Experiment gives unstrained GdS (cubic, Fm-3m) a density of 7.26 g/cm³. GdS (Fm-3m) (-3% biaxial strain in the (11-20) plane) was studied in DFT-PBEsol, where its crystallographic density D_x equals 7.759 g/cm³, its nearest-neighbor distance averaged over all atoms equals 2.678 Å, its minimum first-shell coordination distance d_min of Gd equals 2.678 Å, its maximum first-shell Gd–neighbour separation r_max equals 2.752 Å and its ε_⊥ (normal to the (11-20) plane) equals 2.333 %.

A nanosheet of Al4N3Cl3 was studied in DFT-PBE, where its harmonic mean of the directional hole effective masses equals 2.174 m₀.

Within MACE-MPA-0 (machine-learned potential), trigonal YScV2O6 (yttrium scandium vanadium oxide) (P-3m1) is found to have a C44 of 73.31 GPa.

Within DFT-PBEsol, tetragonal HfSnSi2O8 (I-4m2) (-1.5% biaxial strain parallel to (001)) is found to have a cell parameter a of 6.443 Å, a lattice parameter c of 6.076 Å, a crystallographic density D_x of 6.339 g/cm³, a nearest-neighbor distance averaged over all atoms of 1.704 Å, a minimum first-shell coordination distance d_min of Hf of 2.059 Å and a maximum first-shell Hf–neighbour separation r_max of 2.257 Å.

Within MS2, orthorhombic Nb3V2CN4 (Amm2) is found to have a theoretical bandgap of 0.0 eV.

Within PW91, tetragonal CaMnSi (calcium manganese silicide) (P4/nmm) is found to have a theoretical bandgap of 0.0 eV.

hexagonal La2ScFeO6 (lanthanum scandium iron oxide) (P-6m2) was studied in DFT-PBE (remark: not the ground state), where its DOS near E_F (about ±0.2 eV) equals 0.274 states/eV per atom, its DOS spin polarization near E_F equals 13.03 % and its largest atomic spin magnetic moment equals 3.175 μ_B.

Within DFT-PBE, NiAs-type MoN is found to have a DOS near E_F (about ±0.2 eV) of 0.487 states/eV per atom and an average electron speed at the Fermi level of 6.841 10⁵ m/s.

β-Si3N4 (P63/m) (-2.4% biaxial strain in the (0001) plane) was studied in DFT-PBEsol, where its elastic strain energy equals 20.97 meV/atom and its avg. in-plane stress (+ = tension) equals -13.63 GPa.

Within DFT-PBE, LiScF4 (R-3m) is found to have an arithmetic mean of the Voigt and Reuss shear moduli of 22.76 GPa, a Young's modulus (Voigt–Reuss–Hill average) of 60.95 GPa, a C11 of 134.1 GPa, a C12 of 54.42 GPa and a C13 of 36.10 GPa.

Within AM05, trigonal ZrSiCSn (P3m1) is found to have a theoretical bandgap of 0.0 eV.

trigonal Zn3SeTe2 (P-3m1) was studied in DFT-PBEsol, where its crystallographic density D_x equals 6.944 g/cm³, its nearest-neighbor distance averaged over all atoms equals 2.734 Å, its cell parameter a equals 3.879 Å, its lattice parameter c equals 9.732 Å and its mean distance between the zinc site and the 6 closest atoms equals 2.767 Å.

rhombohedral GaAl3As4 (gallium aluminum arsenide) (R3m) was studied in DFT (LDA), where its cell parameter a equals 3.987 Å, its lattice parameter c equals 39.06 Å, its crystallographic density D_x equals 4.173 g/cm³ and its nearest-neighbor distance averaged over all atoms equals 2.439 Å.

Within DFT-PBEsol, tetragonal Pb2Ir2O5 (lead iridium oxide) (P4/mmm) is found to have a ΔE_f of -0.6 eV per atom.

Experiment gives FeB (Pnma) a volume of 8.23 Å³/atom (300 K, diffraction). FeB (Cmcm) was studied in PET-OMat-S (machine-learned potential), where its average volume per atom equals 8 Å³/atom.

Ca2SSe (P-6m2) was studied in DFT-PBEsol, where its crystallographic density D_x equals 2.710 g/cm³, its nearest-neighbor distance averaged over all atoms equals 2.811 Å, its cell parameter a equals 4.870 Å, its lattice parameter c equals 5.705 Å and its mean distance between the calcium site and the 4 closest atoms equals 2.822 Å.

Measurements on CdF2 (Fm-3m) find a volume of 13.03 Å³/atom (diffraction). fluorite CdF2 (Fm-3m) was studied in DFT-PBE, where its average volume per atom equals 14 Å³/atom.

Within HSE06@PBE, monoclinic CdHfO3 (cadmium hafnium oxide) (C2/m) is found to have a theoretical direct band gap of 4.553 eV.

Within PET-OMat-S (machine-learned potential), hexagonal Zr2NCl (P-6m2) (+1.2% biaxial strain parallel to (0001)) is found to have an elastic strain energy of 3.730 meV/atom and an avg. in-plane stress (+ = tension) of 3.182 GPa.

trigonal HfZrCrN3 (hafnium zirconium chromium nitride) (P3m1) was studied in PET-OMat-S (machine-learned potential), where its compression modulus equals 217 GPa.

Within DFT (LDA), NbMo3S7Se (Pm) (remark: doubtful: it includes the strain energy of another functional's geometry) is found to have a ΔE_f of -1.1 eV per atom.

Ge3Si (Cm) (+3% biaxial strain in the (001) plane, other dimensions held) was studied in GFN1-xTB (tight binding), where its elastic strain energy equals 20.31 meV/atom and its avg. in-plane stress (+ = tension) equals 4.155 GPa.

Within DFT-PBEsol, rhombohedral LiBiO3 (lithium bismuth oxide) (R-3c) (-1% biaxial strain parallel to (0001)) is found to have an ε_⊥ (normal to the (0001) plane) of 0.950 %.

Within DFT-HSE06, monoclinic ScInAl2N4 (scandium indium aluminum nitride) (P2/m) is found to have a theoretical bandgap of 3.1 eV.

tetragonal PbLaAlO4 (lead lanthanum aluminum oxide) (I4mm) was studied in DFT-PBEsol, where its compression modulus equals 157 GPa.

When ScN (Fm-3m) is measured, the bulk modulus is 221 GPa (powder, synchrotron XRD in a diamond anvil cell to 53.9 GPa). rock-salt ScN (Fm-3m) was studied in DFT (LDA), where its compression modulus equals 224 GPa.

tetragonal Hf2ZrO6 (hafnium zirconium oxide) (I4/mmm) (at 8 GPa) was studied in DFT-r2SCAN, where its average volume per atom equals 10 Å³/atom.

A nanosheet of GeP (ε_biax = -1% in plane) was studied in PBE0@PBE, where its theoretical bandgap equals 3.1 eV.

Within PET-MAD-S 1.6 (machine-learned potential), orthorhombic ZrVCSn (Pmm2) is found to have an average volume per atom of 19 Å³/atom.

In experiments on Ge (Fd-3m), the shear modulus is 52 GPa (300 K) and the Young's modulus is 133 GPa (single crystal, 298 K, whisker, along its axis). In experiments on Ge (cubic, Fd-3m), the longitudinal speed of sound is 5.295 km/s (0 K). In experiments on Ge (diamond, Fd-3m), the Poisson's ratio is 0.27 (300 K) and the Knoop hardness is 800 kgf/mm² (298 K). Within DFT-PBE, Ge (Cmcm) is found to have an arithmetic mean of the Voigt and Reuss shear moduli of 33.66 GPa, a Young's modulus (Voigt–Reuss–Hill average) of 82.22 GPa, an isotropic Poisson ratio (VRH) of 0.222, an empirically estimated Vickers hardness of 5.082 GPa and a longitudinal sound velocity v_l (polycrystalline) of 4.512 km/s.

Measurements on CrSb2 (I4/mcm) find a saturation moment per atom of 0.4 μB (saturation moment). Within DFT (LDA), CrSb2 (Pnnm) is found to have a magnetization M of 0.7 μB/atom.

Within DFT-PBEsol, trigonal Co2ZrSi6 (cobalt zirconium silicide) (P-3m1) (+1% biaxial strain parallel to (11-20)) is found to have a theoretical bandgap of 0.0 eV.